Computed values

With PET-OMat-S (machine-learned potential), we obtain for Pb5S4Se2Sn in No. 164 a bulk modulus of 49 GPa. With optB88-vdW, we obtain for the (010) surface of Sc3As2Se in Immm (10.8 Å film) a D(E) averaged from about 0.2 eV below to about 0.2 eV above E_F of 0.301 states/eV per atom. Calculations on the (110) surface of HfV2O6 in C2/m (6.5 Å film) with DFT (r2SCAN) yield an IP of 5.23 eV. With DFT (PBEsol), we obtain for Al5As5InSb in No. 6 an electron effective mass m* of 0.12 m₀. Calculations on CrPd3Pt in No. 8 with PBEsol+DMFT yield a largest long-lived d-shell local moment in the paramagnetic state of 3.980 Bohr magnetons and a largest unscreened (instantaneous) d-shell local moment of 4.132 Bohr magnetons. With hybrid DFT (HSE06), we obtain for a (110) slab of CoLaPdSb2 in No. 129 (slab thickness = 4.5 Å) an electron work function of 3.85 eV. With PBEsol+U, we obtain for a (010) slab of AuCoNa2O4 in No. 38 (slab thickness = 5.4 Å) (remark: not the ground state) a highest spin moment of any atom of 1.737 Bohr magnetons. With vdW-DF2, we obtain for Pd7PtRu in No. 44 (remark: doubtful) a net magnetic moment μ of 0.53 μ_B/atom. Calculations on a Re atom occupying a W lattice site in Ta3W2 in No. 139 (1 out of 10) with r2SCAN+SOC (remark: doubtful: it includes the strain energy of another functional's geometry) yield a ΔE_sub of -1.03 eV. Experimentally, NNp (Fm-3m) has an ordered moment of 1.4 μB (polycrystal, for Np). With DFT (PBEsol), we obtain for NNp in No. 225 a D(E) averaged from about 0.4 eV below to about 0.4 eV above E_F of 2.006 states/eV per atom, a DOS spin polarization near E_F of 68.11 % and a highest spin moment of any atom of 2.349 Bohr magnetons. Calculations on a sheet of VPt3S4Se4 with r2SCAN+rVV10 (remark: doubtful) yield an IP of 5.69 eV. With r2SCAN+rVV10, we obtain for a neutral vacancy on the Ni sublattice (site 2 of 3) in La2Ni3P4 in No. 115 (36-atom supercell, elemental reference states) a formation energy of 0.96 eV. Calculations on a (010) slab of CaRhZn in No. 62 (slab thickness = 8.7 Å) with DFT (r2SCAN) yield a D(E) averaged from about 0.2 eV below to about 0.2 eV above E_F of 0.370 states/eV per atom. With DFT (PBEsol), we obtain for a Te atom occupying a S lattice site in LiS2Yb in No. 166 (1 out of 14) a D(E) averaged from about 0.4 eV below to about 0.4 eV above E_F of 3.003 states/eV per atom. With SevenNet-0 (machine-learned potential), we obtain for BiSb3SeTe5 in Imm2 (remark: doubtful: the cell and its end members may not have kept one structure) a mixing energy relative to Sb4SeTe5 and Bi4SeTe5 in the Imm2 structure of -1.445 meV per atom. With DFT-LDA, we obtain for a neutral vacancy on the S sublattice (next to 4 Mg) in CdMgS2 in No. 160 (32-atom supercell, elemental reference states) (remark: doubtful: it includes the strain energy of another functional's geometry) a formation energy of 4.44 eV. With DFT (PBEsol), we obtain for a neutral vacancy on the O sublattice (next to 1 Mn and 1 W) in Ba3Mn2O9W in No. 164 (30-atom supercell, elemental reference states) a formation energy of 5.01 eV. With hybrid DFT (HSE06), we obtain for ZnCdHg2S3Se in Pm an electron effective mass m* of 0.11 m₀. Calculations on NbAlC in P4/nmm with PBEsol+DMFT yield a calculated E_g of 0.00 eV. Calculations on a neutral Zr-on-Ag antisite in Zr4Ag in I4/mmm (25-atom cell) with DFT (PBEsol) yield a D(E) averaged from about 0.4 eV below to about 0.4 eV above E_F of 1.164 states/eV per atom. Calculations on Au substituting for Cr (site 2 of 2) in Cr2MoVO6 in R3 (1 in 8) with DFT (r2SCAN) yield a D(E) averaged from about 0.4 eV below to about 0.4 eV above E_F of 0.239 states/eV per atom, a DOS spin polarization near E_F of -99.81 %, a net spin magnetisation per cell of 3 Bohr magnetons and a highest spin moment of any atom of 2.613 Bohr magnetons. Calculations on a (11-20) slab of Au4Mg3Y2 in No. 164 (slab thickness = 9.5 Å) with DFT (PBEsol) yield a calculated E_g of 0.00 eV. Calculations on a (11-20) slab of KP2RbZn2 in No. 164 (slab thickness = 6.1 Å) with HSE12 yield a calculated E_g of 2.08 eV. Calculations on a neutral vacancy on the O sublattice in Cl2O2Pb2Sr in No. 12 (periodic cell with 28 atoms) with DFT-LDA yield a calculated max. energy gap near E_F of 1.307 eV and a calculated energy gap between occupied and unoccupied states of 1.014 eV. With hybrid DFT (HSE06), we obtain for the (100) surface of Cd2HgS2Te in I-4m2 (10.8 Å film) a calculated direct band gap of 1.508 eV. Calculations on MnFe2C in P21/c with MVS yield a D(E) averaged from about 0.4 eV below to about 0.4 eV above E_F of 0.707 states/eV per atom, a DOS spin polarization near E_F of -30.54 % and a highest spin moment of any atom of 2.476 Bohr magnetons. Calculations on a (001) slab of HgPd in No. 198 (slab thickness = 13.0 Å) with r2SCAN+D3(BJ)-ATM+SOC (remark: doubtful: it includes the strain energy of another functional's geometry) yield a surface energy γ of 0.96 J/m². With DFT (r2SCAN), we obtain for SrPbCa2Zn2S6 in Amm2 a calculated E_g of 2.74 eV. With hybrid DFT (HSE06), we obtain for a (100) slab of MgPd4Pt in No. 65 (slab thickness = 3.9 Å) (remark: doubtful: it includes the strain energy of another functional's geometry) a surface energy γ of 1.55 J/m². Calculations on N5Ti2VZr2 in No. 166 with hybrid DFT (HSE06) yield a D(E) averaged from about 0.4 eV below to about 0.4 eV above E_F of 0.376 states/eV per atom. Calculations on a neutral vacancy on the Mn sublattice in Al2CMn2Y in No. 123 (periodic cell with 24 atoms) with PBEsol+DMFT yield a largest long-lived d-shell local moment in the paramagnetic state of 1.898 Bohr magnetons and a largest unscreened (instantaneous) d-shell local moment of 2.540 Bohr magnetons. Calculations on a neutral vacancy on the S sublattice (site 1 of 3) in a sheet of Nb2RhS6 (periodic cell with 45 atoms) with DFT (r2SCAN) yield a D(E) averaged from about 0.4 eV below to about 0.4 eV above E_F of 0.251 states/eV per atom.